First-principles data

TiCu (Pmma) / LDA (remark: doubtful: it includes the strain energy of another functional's geometry) / formation energy: -0.08 eV per atom; vs experimental value: TiCu (P4/nmm): formation enthalpy = -22.2 kJ/mol (powder, calorimetry)
VMoSe4 (P-6m2, hexagonal) / BEEF-vdW / formation energy: -0.65 eV per atom
AlNiHf4 (I422, tetragonal) / r2SCAN / formation energy: -0.26 eV per atom
Cu2IrTa (I4/mmm, tetragonal) / PBEsol / formation energy: -0.17 eV per atom